Simulation summary

ordered SrZrTe0.5Se2.5 (No. 11); r2SCAN+D3; net magnetic moment μ: 0.00 μ_B/atom
S4I (No. 11); r2SCAN+D4; volume per atom: 30.7 A^3/atom
YMn4Cu4Al4 (No. 139); r2SCAN; volume per atom: 15.0 A^3/atom
ZrMo2O8 (No. 12); r2SCAN+rVV10; volume per atom: 14.3 A^3/atom [observed: ZrMo2O8 (C2/c): volume 13.00 Å³/atom (diffraction)]
Hf5Os3 (P63/mcm); PBE; net magnetic moment μ: 0.00 μ_B/atom
Cs2TlSrBr5 (No. 46); r2SCAN; net magnetic moment μ: 0.00 μ_B/atom
Sc2Rh5AuB2 (No. 123); r2SCAN; density: 9.69 g/cc; formation energy ΔEcp relative to the most competing phases: 62 meV atom⁻¹; E_coh per atom: 5.80 eV per atom; electronic density of states at the Fermi level N(EF): 0.05 per eV per atom
Al2Te3 (No. 9); HSE06; calculated Eg (direct): 2.22 eV; calculated Eg (with SOC): 1.93 eV [observed: Al2Te3 (phase not stated): band gap 2.4 eV; Al2Te3 (wurtzite, P63mc): optical gap 2.2 eV (300 K)]